Computed values

crystal  symmetry  case  method  remark  result  measured
Hf$_3$Sb$_2$S$_3$  P$\bar{6}$2m, hexagonal  -  DFT (PBE)  -  average volume per atom 23.1 Å³/atom  -
tungsten disulphide  -  freestanding sheet  HSE06@PBE  -  calculated energy gap 2.34 eV  -
PbSnO$_3$  Amm2, orthorhombic  -3.6% biaxial strain in the (001) plane, other dimensions held  DFT (PBEsol)  -  effective mass of electrons 0.29 m_e  -
PbIn2S2Te2  R3m  -  DFT-LDA  -  average volume per atom 26.1 Å³/atom  -
ordered Cd$_{0.5}$Zn$_{0.5}$O  P$\bar{4}$m2, tetragonal  -  DFT-LDA  without LO-TO splitting  highest optical phonon frequency at Γ 525 cm^-1  -
Zn$_{2}$HfSnO$_{6}$  R3  -  SevenNet-0 (machine-learned potential)  -  bulk modulus 173 GPa  -
Al$_2$ScBN$_4$  Amm2, orthorhombic  -  PBE+D3(BJ)  doubtful: the gap is so narrow that the bands may be inverted  effective mass of electrons 0.29 m_e  -
trigonal Se  P3221  -  DFT-LDA  -  Voigt–Reuss–Hill shear modulus 25.27 GPa; VRH Young's modulus 62.41 GPa; ν$_{VRH}$ 0.235  shear modulus 9 GPa, Young's modulus 24 GPa, Poisson's ratio 0.27 (trigonal, isotropic value calculated from elastic data)
gallium(III) phosphide  P6$_3$mc, hexagonal  on the lattice of GaAs  DFT (PBE)  -  calculated energy gap 0.58 eV  GaP (P63mc): band gap 2.19 eV (nanostructure, film, 10 K, photoluminescence excitation)
ordered Sn$_{0.25}$Ge$_{0.75}$  R3m, rhombohedral  -  DFT (PBE)  -  near-Fermi-level density of states (DOS, window half-width ≈ 0.2 eV) 0.076 states/eV per atom  -
CuNiRh$_2$  Cm, monoclinic  -  PET-OMat-S (machine-learned potential)  -  formation energy per atom 0.08 eV atom⁻¹  -
Pb$_5$GeSi$_2$  Cm, monoclinic  -  DFT (PBEsol)  -  near-Fermi-level density of states (DOS, window half-width ≈ 0.2 eV) 0.182 states/eV per atom  -
Ni4MgGe  P-6m2  at 15 GPa  DFT (PBEsol)  -  average volume per atom 10.9 Å³/atom  -
PbGe$_4$Si$_7$  Cm, monoclinic  -  r2SCAN meta-GGA  -  average volume per atom 22.3 Å³/atom  -
AlGaZnO$_4$  R3m, rhombohedral  -  DFT (PBEsol)  -  length of lattice vector a 3.124 angstrom; length of lattice vector c 25.70 angstrom; calculated density 5.186 g/cc; average nearest-neighbor distance 1.926 angstrom; shortest Ga nearest-neighbour distance 1.804 angstrom; maximum distance from Ga to its first-shell neighbors 2.051 angstrom  -
Al$_5$N$_4$As  I$\bar{4}$, tetragonal  -  r2SCAN meta-GGA  -  formation energy per atom -1.19 eV atom⁻¹  -
rutile MgF2  P42/mnm  +1.6% uniaxial strain along [110]  r2SCAN meta-GGA  -  directionally averaged hole effective mass (harmonic mean) 3.128 m_e  -
Nb3Mo3AgAl  Pmm2  +2.4% uniaxial strain along [010]  DFT (PBEsol)  -  near-Fermi-level density of states (DOS, window half-width ≈ 0.2 eV) 1.054 states/eV per atom; total energy per atom referenced to zero strain 7.930 meV/atom; uniaxial stress (tension positive) 6.590 GPa  -
MnMg$_7$  Fm$\bar{3}$m, cubic  -  WC  not the ground state  net magnetization 0.45 μB per atom  -
NaSb  P4/mmm, tetragonal  -  DFT (PBE)  -  near-Fermi-level density of states (DOS, window half-width ≈ 0.2 eV) 0.304 states/eV per atom; mean Fermi speed 11.73 10⁵ m/s  -
TaHfGe$_2$  P4/mmm, tetragonal  -  DFT (PBEsol)  -  bulk modulus 146 GPa  -
MnFePtCo  P4mm  -2.4% biaxial strain in the (100) plane  DFT (PBEsol)  doubtful  net magnetization 0.00 μB per atom  -
FeBi$_2$ScO$_6$  R3, rhombohedral  +1.5% biaxial strain in the (0001) plane  HSE06 hybrid DFT  not the ground state  calculated energy gap 3.50 eV  -
TiCaBaO$_4$  I4mm, tetragonal  -  rigid-ion Morse (force field)  -  average volume per atom 14.0 Å³/atom  -